DFT results

HSE06 run on SrCaAgAs (space group F-43m) finished: ΔHf = -0.74 eV/atom
r2SCAN run on Ga₃AlSbAs₃ (space group Amm2) finished: theoretical density = 4.985 g/cm^3, average nearest-neighbour interatomic distance = 2.478 Å, a = 4.092 Å, lattice constant b = 8.190 Å, c = 11.58 Å, ⟨dNN⟩ (Sb site, 4-fold coordination) = 2.587 Å
HISS run on WC-type ZrS, ε_biax = -1% in the (10-10) plane (remark: without LO-TO splitting) finished: top zone-centre optical mode = 352 cm-1
PBEsol run on Hf₂HgI₂Br₂ (space group C2/m) finished: ΔHf = -0.94 eV/atom
r2SCAN run on chalcopyrite MgSiP₂ finished: calculated energy band gap = 1.62 eV [measured: band gap = 2.03 eV (chalcopyrite, 298 K, pseudodirect, E perpendicular to c, photoconductivity)]
HSE06 run on SrCaMgP2 (space group Cmc21) finished: harmonic average of the effective mass of holes over crystal directions = 0.481 m_e
PET-OMat-S (machine-learned potential) run on Mg₃BN₃ (space group P4/mmm), Pmmm prior to relaxation finished: V/N = 10.9 Å³/atom [measured: Mg3BN3 (P63/mmc): volume = 12.46 Å³/atom (diffraction)]
HISS run on Hf₃ZrN₂S₂ (space group P3m1) finished: calculated energy band gap = 0.00 eV
r2SCAN run on CaP (space group C2/m) finished: V/N = 22.6 Å³/atom
r2SCAN run on ZrAgAl₂ (space group P4/mmm), same cell size and shape as ZrCuAl₂ finished: basal-plane resistivity scaling figure of merit (ρ0λ) = 16.34 10⁻¹⁶ Ω m², (ρλ)_c = 10.52 10⁻¹⁶ Ω m²
MS2 run on PtCd5 (space group P-62m) finished: calculated energy band gap = 0.00 eV
r2SCAN+D4+SOC run on InAlGa₂As₄ (space group I-4) finished: V/N = 23.8 Å³/atom
rMS-RPBEl run on Ag₂GaAlSe₄ (space group I-42m) finished: me* = 0.10 m_e
SOGGA run on Be₂SSe (space group P-4m2) (remark: without LO-TO splitting) finished: top zone-centre optical mode = 637 cm-1
HSE06+D3(BJ) run on Th₃S₃H₃IBr₂ (space group Cm) finished: bulk modulus B = 41 GPa
LDA run on ZrNb2Pt (space group P42/mmc) finished: V/N = 17.5 Å³/atom
G0W0+BSE run on Ga₂AlN₃ (space group I-4m2), under 5 GPa pressure finished: n_BSE(589 nm) = 2.253
r2SCAN run on K₂FeGeTe₄ (space group I-42m) finished: net magnetization = 0.50 Bohr magnetons per atom
evGW0@PBEsol run on Mg2CdO3 (space group P-3m1) finished: calculated lowest direct bandgap = 4.027 eV
PET-OMat-S (machine-learned potential) run on TiCrRu₄Ir₂ (space group Cmmm) finished: bulk modulus B = 257 GPa
PBEsol run on Na2LiAu3C6 (space group R32) finished: elastic modulus C33 = 480.6 GPa, elastic modulus C44 = 2.27 GPa, max. Γ phonon freq. (computed cell) = 1989 cm-1, νH = 0.289
MACE-MPA-0 (machine-learned potential) run on LaTaTe₄ (space group Cmc2₁) finished: ΔHf = -0.70 eV/atom
r2SCAN run on Na₂SrSbH (space group P4/mmm), same cell size and shape as Na₂CaSbH finished: average nearest-neighbour interatomic distance = 2.552 Å, ⟨dNN⟩ (Sr site, 2-fold coordination) = 2.510 Å
PET-OMat-S (machine-learned potential) run on SrPdCd₄ (space group P-6m2) finished: bulk modulus B = 51 GPa